GGA-PBEsol predicts that TaAs [I41md] (-1.5% biaxial strain in the (110) plane) has a volume of 16.7 Å³ per atom.

GGA-PBEsol gives Ir2GeSi [Pmn21] a volume of 14.7 Å³ per atom.

GGA-PBEsol predicts that CuAlO2 [#122] ((001) in-plane biaxial strain of +1.6%) has a volume of 11.0 Å³ per atom. Experimentally, unstrained CuAlO2 (R-3m) has a volume of 10.04 Å³/atom (diffraction).

PET-OMat-S (machine-learned potential) predicts that LiTl2Bi3Se6 [#12] ((010) in-plane biaxial strain of -0.75%) has a volume of 28.6 Å³ per atom.

GGA-PBEsol gives δ-TaN [Fm-3m] a volume of 10.5 Å³ per atom. As measured, TaN (P6/mmm) has a volume of 11.31 Å³/atom (diffraction).

r²SCAN predicts that rock salt GaAs has a volume of 18.9 Å³ per atom. In experiments on GaAs (F-43m), the volume is 22.59 Å³/atom (diffraction).

MACE-MPA-0 (machine-learned potential) predicts that ordered InSe0.5S0.5 [#31] ((001) in-plane biaxial strain of -1.6%) has a volume of 26.3 Å³ per atom.

GGA-PBEsol predicts that wurtzite CuCl [#186] has a volume of 18.7 Å³ per atom. Experimentally, it has a volume of 21.25 Å³/atom (diffraction).